DFT results

Formula; Symmetry; System; lab value; Method; Remark; Result
BN; F-43m; +2.4% uniaxial strain along [110], other dimensions held; -; PBEsol; -; "directional harmonic mean hole mass ⟨1/m_h*⟩⁻¹ 0.573 m_0; strain energy E_s 8.790 meV per atom; stress along the uniaxial loading direction (positive for tension) 21.00 GPa"
L12 PdCu3; -; biaxial ε_∥ = +1.6%, (001) plane; -; PBEsol; -; "D(E) averaged from about 0.2 eV below to about 0.2 eV above E_F 0.375 states/eV per atom; polarization-averaged intraband plasma energy 6.952 eV; intraband plasma frequency ω_p (E ∥ ab) 6.865 eV; Drude plasma frequency for light polarized along c 7.123 eV; mean ρ_0 × λ over crystal directions 8.297 10⁻¹⁶ Ω m²; ρλ perpendicular to the c-axis 8.454 10⁻¹⁶ Ω m²"
tetragonal CuIr; P4/mmm, no. 123; -; -; r²SCAN; -; "D(E) averaged from about 0.2 eV below to about 0.2 eV above E_F 1.453 states/eV per atom; average Fermi velocity 3.559 10⁵ m/s"
CoAgAl3; P3m1; -; -; LAK; doubtful: it includes the strain energy of another functional's geometry; enthalpy of formation -0.1 eV per atom
tetragonal Al; I4/mmm, no. 139; -; Al (Fm-3m): volume 16.60 Å³/atom (diffraction); r²SCAN; -; average volume per atom 16 Å³/atom
SrPb; Cmcm; on the lattice of SrSn; -; PBEsol; -; "mean nearest-neighbor separation 3.202 Å; mean distance between the lead site and the 2 closest atoms 3.045 Å"
monoclinic CdZn3S4; Cm, no. 8; -; -; WC; -; enthalpy of formation -0.8 eV per atom
tetragonal Hf2Pd; I4/mmm, no. 139; biaxial ε_∥ = +1%, (001) plane; -; SevenNet-0 (machine-learned potential); -; lowest optical phonon frequency at Γ (imaginary shown as negative) 77.68 cm⁻¹
B3 ZnO; -; ε_[110] = +2.4%, uniaxial; unstrained ZnO (wurtzite, P63mc): hole mass 0.59 m_e; PBE; -; "directional harmonic mean hole mass ⟨1/m_h*⟩⁻¹ 0.315 m_0; strain energy E_s 2.329 meV per atom; stress along the uniaxial loading direction (positive for tension) 2.604 GPa"
tetragonal Zn3STe2; I-4m2, no. 119; -; -; PBEsol; -; average volume per atom 25 Å³/atom
rhombohedral ScGaN2; R-3m, no. 166; pressure: 16 GPa; -; PBEsol; -; calculated direct band gap 2.851 eV
hcp Zn; P63/mmc, no. 194; +2.4% biaxial strain parallel to (0001), zero out-of-plane strain; -; PBEsol+D3(BJ); doubtful: the average over energy may be far from the value at the Fermi level itself, and can even change the other way; D(E) averaged from about 0.2 eV below to about 0.2 eV above E_F 0.219 states/eV per atom